Computed values

* rutile GeO2: r²SCAN B0 270 GPa; vs observed: bulk modulus = 247 GPa (powder, diamond-anvil X-ray diffraction)
* P2Ru (Pnnm, #58), using the FeP2 cell parameters: GGA-PBEsol B0 389 GPa
* rock-salt ZnTe (Fm-3m): GGA-PBEsol B0 64 GPa; vs observed: ZnTe (zincblende, F-43m): bulk modulus = 51 GPa
* FeGa2Te4 (P-42m): SevenNet-0 (machine-learned potential) (remark: not the ground state) B0 25 GPa
* B2 AuZn (Pm-3m, #221): GGA-PBEsol B0 143 GPa; vs observed: bulk modulus = 131.5 GPa (single crystal, from measured elastic constants)
* cubic BaO3Ti (Pm-3m, #221): revTPSS B0 174 GPa; vs observed: bulk modulus = 200 GPa (cubic perovskite)
* AlGa3In3P7 (R3m, #160): PET-MAD-S 1.6+D3(BJ) (machine-learned potential) B0 74 GPa
* Ba2CoNiTe4 (P4mm, #99): SevenNet-l3i5 (machine-learned potential) B0 36 GPa
* PbS4Si (I-4, #82): PET-OMat-S (machine-learned potential) (remark: doubtful: it relaxed to a cell whose proportions differ from the given one's by over 8%) B0 12 GPa
* rock-salt SSn: LDA B0 65 GPa; vs observed: SSn (Pnma): bulk modulus = 36.6 GPa (synchrotron powder XRD under pressure)
* Hg6LuY (R-3m, #166): MACE-MPA-0 (machine-learned potential) B0 57 GPa
* AsGa2P (P-4m2, #115), using the In2PAs cell parameters: GFN1-xTB (tight binding) B0 28 GPa
* Fe3Cu3Se4 (Cm): PET-OMat-S (machine-learned potential) B0 54 GPa
* NTi (F-43m, #216): revPBE B0 190 GPa; vs observed: NTi (rock-salt, Fm-3m): bulk modulus = 318 GPa
* C4HfZr3 (Pm-3m, #221): PET-OMat-S (machine-learned potential) B0 224 GPa
* Ba2Sn3 (Immm, #71): MACE-MPA-0 (machine-learned potential) B0 29 GPa
* Mo3S6Te2W (Imm2, #44): PET-OMAD-S+D3(BJ) (machine-learned potential) B0 73 GPa
* GaInLu2O6 (P-6m2, #187): MACE-MPA-0+D3(BJ) (machine-learned potential) B0 163 GPa
* GaO6Sc3 (R-3, #148): SevenNet-l3i5 (machine-learned potential) B0 142 GPa
* Ga8SSe5Te2 (P3m1, #156): PET-MAD-S 1.6+D3(BJ) (machine-learned potential) B0 32 GPa
* As2In3P (P3m1, #156): GFN1-xTB (tight binding) B0 57 GPa
* C2SiTi (R3m, #160): GGA-PBEsol B0 189 GPa
* Hg2SeTe (P3m1), on the lattice of Cd2SeTe: PET-OMat-S (machine-learned potential) B0 41 GPa
* Ta2CS (R-3m): GGA-PBE B0 206 GPa
* GaInN4Y2 (P-42m, #111): GGA-PBE B0 119 GPa
* Mg3Na2P2S (P4/mmm, #123): PET-OMAD-S (machine-learned potential) B0 52 GPa
* Ni (Fm-3m): MACE-MPA-0 (machine-learned potential) B0 216 GPa; vs observed: bulk modulus = 177.3 GPa (soft)
* stishovite (SiO2) (P42/mnm), at 5 GPa: rigid-ion Morse (force field) B0 325 GPa; vs observed: SiO2 (stishovite (rutile type), P42/mnm) at ambient pressure: bulk modulus = 313 GPa (fitted with K' = 1.7)
* F8PbSr3 (Pm-3m, #221): SevenNet-0 (machine-learned potential) B0 63 GPa
* Ti2CTe2 (I4/mmm): LDA B0 58 GPa
* Hg6SSe4Te (P3m1, #156), using the Cd6SSe4Te cell parameters: GGA-PBE B0 48 GPa
* B4P3Sb (P-43m, #215): GGA-PBEsol B0 148 GPa